Computed values

- Sn2Ge2SSe7 (Cm), +3% uniaxial strain along [001]: PBE+D3(BJ) longest Sn bond length in the first coordination shell 2.740 Å, mean transverse normal strain -1.101 %
- NbCu (P-6m2, hexagonal): PBEsol electronic DOS in a window of about ±0.2 eV centered on the Fermi energy 0.785 states/eV per atom, Fermi velocity averaged over the Fermi surface 5.100 10⁵ m/s
- In3GaP4 (P3m1, trigonal): GFN1-xTB (tight binding) average volume per atom 25 A^3/atom
- CdSnZn2O4 (Imm2): PBEsol+D3 E_f -1.1 eV atom⁻¹
- γ-P3N5 (Imm2), -1.2% uniaxial strain along [001]: PBEsol a-axis lattice constant 2.619 Å, unit-cell parameter b 12.93 Å, lattice parameter c 4.357 Å, mass per unit volume 3.667 g/cm^3, avg. NN distance rNN 1.665 Å, shortest center-to-vertex distance in the N coordination polyhedron 1.582 Å [expt.: P3N5 (Imm2): a = 2.617 Å (powder, synchrotron XRD, on the paper's own axes); unstrained P3N5 (γ, Imm2): density = 3.65 g/cm³]
- ScPb2NbO6 (Amm2, orthorhombic), (100) in-plane biaxial strain of +1%: PBE average volume per atom 15 A^3/atom
- CoPt4Ni3 (P4mm): PET-OMat-S (machine-learned potential) lowest ω_opt(Γ) (< 0 if imaginary) 83.94 cm-1
- NiAl (P4/nmm, tetragonal), lattice fixed to that of NiCu: PBEsol electronic DOS in a window of about ±0.2 eV centered on the Fermi energy 0.498 states/eV per atom, Fermi velocity averaged over the Fermi surface 5.333 10⁵ m/s, orientationally averaged unscreened plasma frequency 6.524 eV, basal-plane Drude plasma energy ħω_p 6.978 eV, ħω_p,c 5.505 eV, orientationally averaged ρλ figure of merit 7.118 10⁻¹⁶ Ω m²
- Sr2ZrTiO6 (Pmm2, orthorhombic): MACE-MPA-0 (machine-learned potential) average volume per atom 14 A^3/atom
- Cd4Te3Se (P-43m, cubic), (111) in-plane biaxial strain of +3%: Stillinger-Weber (force field) strain energy per atom 15.20 meV atom⁻¹, average in-plane stress (σxx + σyy)/2 (tensile > 0) 2.431 GPa
- Hf2Zr3S10, sheet, +1.2% biaxial strain in its plane: HSE06@PBE IP 7.1 eV
- ZrTa2C3 (P-3m1, trigonal): rev-vdW-DF2 average volume per atom 12 A^3/atom